DFT results

When cubic BaSnO3 (#221) is calculated with vdW-DF-cx, the atomic volume is 14 A^3/atom. As measured, BaSnO3 (Pm-3m) has a volume of 13.87 Å³/atom (diffraction).
When orthorhombic SnGeSSe (#26) (-2% (001) biaxial strain) is calculated with optB88-vdW, the atomic volume is 25 A^3/atom.
We ran LDA on orthorhombic Ag6InSn (#25) and found that its atomic volume is 18 A^3/atom.
We ran PET-OMat-S (machine-learned potential) on tetragonal GeHf5N8 (#82) and found that its atomic volume is 15 A^3/atom.
We ran PW91 on tetragonal RuAg (#123) and found that its atomic volume is 16 A^3/atom.
We ran LDA on rhombohedral BaAl2HfO6 (#155) and found that its atomic volume is 10 A^3/atom.
We ran LDA on PbTiCSn (Pmm2) and found that its atomic volume is 21 A^3/atom.
When orthorhombic ScTaO4 (#30) is calculated with GGA-PBE, the atomic volume is 12 A^3/atom.
We ran CHGNet 0.3.0 (machine-learned potential) on hexagonal CuIn2SnO6 (#187) (+0.5% (0001) biaxial strain) and found that its atomic volume is 13 A^3/atom.
When TiTaNbC3 (P3m1) is calculated with PET-OMat-S (machine-learned potential), the atomic volume is 11 A^3/atom.
We ran MACE-MPA-0 (machine-learned potential) on rhombohedral ScIn2GaO6 (#146) (-1% (0001) biaxial strain) and found that its atomic volume is 12 A^3/atom.
When rhombohedral YAlO3 (#148) (under 4 GPa pressure) is calculated with PET-OMat-S (machine-learned potential), the atomic volume is 11 A^3/atom. In the lab, YAlO3 (P63/mmc) at ambient pressure shows a volume of 12.34 Å³/atom (diffraction).